DFT results

compound; space group; case; theory; remark; result; expt.
Al2PCl; P-6m2; on the lattice of Ga2PCl; rev-vdW-DF2; -; computed E_g^dir 0.897 eV; -
Co2Ir; P3m1; -0.5% uniaxial strain along [1-100]; DFT-PBE; -; avg. transverse strain ε_T 0.134 %; -
Bi4MnZrCa2; P-4m2; -; DFT-r2SCAN; -; "DOS within ~0.2 eV of E_F 0.434 states/eV per atom; spin polarisation of the electronic states near the Fermi level -57.95 %; maximum local spin moment 3.891 Bohr magnetons"; -
Sn2Si3GeSb8; Pm; -; DFT-r2SCAN; -; volume per atom 31.6 Å^3/atom; -
Ru2CaBaO6; P4/mmm; at 10 GPa; LAK; -; "DOS within ~0.2 eV of E_F 0.231 states/eV per atom; spin polarisation of the electronic states near the Fermi level -70.63 %; maximum local spin moment 1.476 Bohr magnetons"; -
Sn2Na; I4/mmm; on the lattice of NaIn2; DFT-PBEsol; without LO-TO splitting; top zone-centre optical mode 156 cm-1; -
NbYO4; P-4m2; -; HSEsol; -; computed energy gap 3.11 eV; NbYO4 (C2/c): band gap = 4.4 eV (transmittance)
La2PdCuSb4; P-4m2; +3% biaxial strain in the (001) plane; PET-MAD-S 1.6 (machine-learned potential); -; volume per atom 26.0 Å^3/atom; -
NiMo; P4/mmm; -0.8% biaxial strain in the (001) plane; DFT-PBEsol; without LO-TO splitting; top zone-centre optical mode 254 cm-1; -
ZnSe; Fm-3m; -; DFT (LDA); -; "DOS within ~0.2 eV of E_F 0.299 states/eV per atom; mean Fermi speed 5.376 10⁵ m/s; energy relative to zinc blende 256.8 meV atom⁻¹"; -
V5B2Si T2 phase; -; +1.2% uniaxial strain along [100]; DFT-PBEsol; -; volume per atom 11.1 Å^3/atom; unstrained V5B2Si (I4/mcm): volume = 11.38 Å³/atom (diffraction)
MgHg4SeTe4; R3m; -; DFT-PBEsol; -; ΔH_f -0.26 eV atom⁻¹; -
Al2LuScSe6; P21/c; -; SevenNet-0 (machine-learned potential); -; lowest zone-centre optic mode frequency (negative when imaginary) 10.72 cm-1; -
SnAlZr4; P-6m2; -; DFT-PBE; doubtful: it includes the strain energy of another functional's geometry; ΔH_f -0.41 eV atom⁻¹; -
AlScCu2O4; C2/m; -0.5% uniaxial strain along [010]; DFT-r2SCAN; -; "E_strained − E_unstrained 0.237 meV atom⁻¹; tension-positive uniaxial stress -1.089 GPa"; -
GeSiCSn; Pmm2; at 5 GPa; TPSS; -; "DOS within ~0.2 eV of E_F 0.250 states/eV per atom; mean Fermi speed 8.725 10⁵ m/s"; -
rock salt AgBr; -; -; HSE06@PBE; -; computed energy gap 1.95 eV; band gap = 2.7 eV (indirect)
CrKH3; Pm-3m; -; DFT-r2SCAN; -; net spin moment 0.80 μB per atom; -
cubic TaKO3; -; +2.4% biaxial strain in the (111) plane, other dimensions held; DFT-PBE; doubtful: the result may have an error that comes from the set-up or the analysis; average electron effective mass 0.43 m₀; TaKO3 (Pm-3m): electron mass = 0.5 m_e (density-of-states, degenerate n-type, Schottky barrier tunnelling)
Nb2TaN3; Pmn21; +1.6% biaxial strain in the (001) plane; DFT-PBE; -; volume per atom 11.2 Å^3/atom; -
Hf2ScKO6; P4/mmm; -; DFT-r2SCAN; -; computed E_g^dir 2.428 eV; -
SnMg4GeSi2N8; P1; -; DFT-PBEsol; -; orientationally averaged effective hole mass (harmonic average) 1.691 m₀; -
zinc blende AlP; -; -; PBE+D3(BJ); -; bulk modulus K 89 GPa; bulk modulus = 95 GPa
Ge4SSeTe2; -; sheet, +0.8% biaxial strain in its plane; HSE06@PBE; -; ionization potential (IP) 4.69 eV; -